DFT results

crystal; space group; case; functional; result; experiment
Hg6Si2O7; C2/m, No. 12; +1% uniaxial strain along [010]; CHGNet 0.3.0 (machine-learned potential); average volume per atom 18.8 Å³/atom; unstrained Hg6Si2O7 (C2/m): volume = 16.74 Å³/atom (diffraction)
LiInO2; R-3m; +1.5% uniaxial strain along [0001]; PBEsol; "a-axis lattice constant 3.170 Å; lattice constant c 15.18 Å; crystallographic density Dx 5.799 g/cm³; average distance from each atom to its closest neighbor 2.211 Å; smallest first-neighbour distance of lithium 2.254 Å; longest Li bond length in the first coordination shell 2.254 Å"; -
Mn5Si3; P6_3/mcm, No. 193; +3% biaxial strain in the (0001) plane; PBEsol; "density of states N(E) averaged over approximately EF ± 0.4 eV 1.208 states/eV per atom; strain energy Es 29.68 meV per atom; average in-plane stress (tensile positive) 14.27 GPa"; -
D022 NbAl3; I4/mmm; -; LDA; average volume per atom 15.3 Å³/atom; -